Simulation summary

| formula | symmetry | case | method | calculated largest gap near EF [eV] | calculated HOMO-LUMO gap [eV] | measured |
|---|---|---|---|---|---|---|
| monoclinic LaSr2SbO6 | P2_1/c | - | optB88-vdW | 3.705 | 3.705 | - |
| orthorhombic ordered Ga0.6Al0.4N | Imm2 | cadmium replacing gallium (site 1 of 2), 1 of 15 replaced | r²SCAN | 2.509 | 0.018 | Ga0.6Al0.4N (alloy, wurtzite, P63mc): band gap = 4.22 eV (film, 295 K, optical transmission) |